Simulation summary

| Formula | Space group | Case | Method | Atomic volume [Å³ per atom] | lab value |
|---|---|---|---|---|---|
| famatinite Cu3SbS4 | I-42m | +2.4% biaxial strain in the (100) plane | PBEsol | 19.2 | unstrained Cu3SbS4 (I-42m): volume 19.49 Å³/atom (diffraction) |